Simulation summary

PBE gives Au2PbP2 (Cmcm) a distance from phosphorus to the furthest atom in its first coordination sphere of 2.372 angstrom.
PBE predicts that Ni2Tm5Sb (I4/mcm) has a volume per atom of 23.3 Å3/atom.
MACE-MPA-0 (machine-learned potential) gives PtMnGe (P4_2/mmc) a modulus of rigidity (Hill average) of 24.48 GPa, an E_VRH of 68.81 GPa, a c11 of 146.1 GPa, a c12 of 89.34 GPa, a c13 of 119.2 GPa and a c33 of 175.2 GPa.
Experiment gives CeO2 (Fm-3m) a band gap of 3.25 eV (fluorite, powder, diffuse reflectance). r²SCAN0 predicts that fluorite ceric oxide has a computed energy gap of 4.62 eV.
Measurements on W (Im-3m) find a volume of 15.85 Å³/atom (diffraction). LDA predicts that W (wolfram) has a volume per atom of 15.4 Å3/atom.
optB88-vdW gives AlMo4C3 (P6_3/mmc) (+3% uniaxial strain along [11-20]) a density of states N(E) averaged over approximately EF ± 0.4 eV of 0.625 states/eV per atom.
Experiment gives LaKTe2 (R-3m) a volume of 38.36 Å³/atom (diffraction). PBE predicts that LaKTe2 (R-3m) has a volume per atom of 39.7 Å3/atom.
PBEsol gives CdPbSTe (Pmm2) a lowest zone-center optical phonon frequency (negative if imaginary) of -89.57 cm^-1.